First-principles data

Crystal & Symmetry & Case & Theory & Remark & Highest-frequency Γ mode without LO–TO splitting [1/cm] & measured \\
\hline
PbGeSi4N8 & Pm, #6 & - & GFN1-xTB (tight binding) & without LO-TO splitting & 956 & - \\
RbCaCO3F & P-6m2 & - & SevenNet-0 (machine-learned potential) & without LO-TO splitting & 1410 & - \\
NbCu2Co & P4/mmm & - & GGA-PBEsol & without LO-TO splitting & 247 & - \\
SrCaNI & R3m, #160 & - & GGA-PBEsol & without LO-TO splitting & 367 & - \\
3C-SiC & F-43m & +2% biaxial strain in the (111) plane & AM05 & without LO-TO splitting & 778 & unstrained SiC (3C (zinc blende), F-43m): highest zone-centre phonon 797.5 cm⁻¹ (292 K, FTIR reflectance) \\
W3Ag2Ni & P4/mmm, #123 & - & HSE & without LO-TO splitting & 202 & - \\
kotulskite (PdTe) & - & - & GGA-PBEsol & without LO-TO splitting & 185 & - \\
Ca3NbN3 & Cmcm & - & r²SCAN & without LO-TO splitting & 775 & - \\
Co3Ga2In2 & R-3m, #166 & - & PET-OMat-S (machine-learned potential) & without LO-TO splitting & 243 & - \\
GeSi5 & P-3m1, #164 & +2% strain applied along the [0001] axis & GFN1-xTB (tight binding) & without LO-TO splitting & 440 & - \\
ZrAgZn & P-62m & - & GGA-PBEsol & without LO-TO splitting & 213 & - \\
CoNi3 & I4/mmm, #139 & - & MEAM (force field) & without LO-TO splitting & 317 & - \\
ZrTiSi3 & Cmmm & - & PET-OMat-S (machine-learned potential) & without LO-TO splitting & 427 & - \\
In4BNSb4 & R3m, #160 & - & PET-OMat-S (machine-learned potential) & without LO-TO splitting & 505 & - \\
ScGaB2O6 & R-3, #148 & - & SevenNet-0 (machine-learned potential) & without LO-TO splitting & 1179 & - \\
Mn2CoZn & F-43m, #216 & - & MACE-MPA-0 (machine-learned potential) & not the ground state; without LO-TO splitting & 234 & - \\
WCo3Al2 & P4/mmm, #123 & - & MACE-MPA-0 (machine-learned potential) & without LO-TO splitting & 336 & - \\
ordered CdS0.2Se0.6Te0.2 & R3m, #160 & - & PET-OMat-S (machine-learned potential) & without LO-TO splitting & 198 & - \\
Zr4WC4 & I4/m, #87 & - & GGA-PBEsol & without LO-TO splitting & 671 & - \\
C24H18N6 & P-1 & - & vdW-DF3-opt1 & without LO-TO splitting & 3118 & - \\
CoCu3 & I4/mmm, #139 & - & r²SCAN & without LO-TO splitting & 265 & - \\
Mn3Ir & Pm-3n & - & MACE-MPA-0 (machine-learned potential) & not the ground state; without LO-TO splitting & 263 & - \\
galena (PbS) & Fm-3m & +0.5% biaxial strain in the (110) plane & GGA-PBEsol & without LO-TO splitting & 73 & unstrained PbS (Fm-3m): highest zone-centre phonon 65 cm⁻¹ (at 300 K) \\
Ba2ZrSnS6 & Pmn21 & - & SevenNet-l3i5 (machine-learned potential) & without LO-TO splitting & 344 & - \\
Cs2LiNF6 & Fm-3m, #225 & at 6 GPa & HSE & without LO-TO splitting & 472 & - \\
SnTiVN4 & Cmc21, #36 & - & GGA-PBEsol & without LO-TO splitting & 684 & - \\
PbZn3SSe3 & P3m1 & - & PET-OMAD-S (machine-learned potential) & without LO-TO splitting & 234 & - \\
ordered RbK0.25Na0.25Li0.5Te & I-42m, #121 & - & GGA-PBEsol & without LO-TO splitting & 239 & - \\
Ti2W2C3 & R3m, #160 & - & MACE-MPA-0 (machine-learned potential) & without LO-TO splitting & 625 & - \\
Ca3ZnO & Pm-3m, #221 & - & GGA-PBEsol & without LO-TO splitting & 277 & - \\
Hf4Ni3Co & Pmmm & - & PET-OMat-S (machine-learned potential) & without LO-TO splitting & 153 & - \\
SrCd5 & F-43m, #216 & - & HISS & without LO-TO splitting & 167 & - \\